DFT results

iron(II) sulfide (space group P63/mmc) by MACE-MPA-0 (machine-learned potential) -> cell volume per atom 12.4 Å³ per atom [lab value: FeS (P-62c): volume = 15.08 Å³/atom (294 K, diffraction)]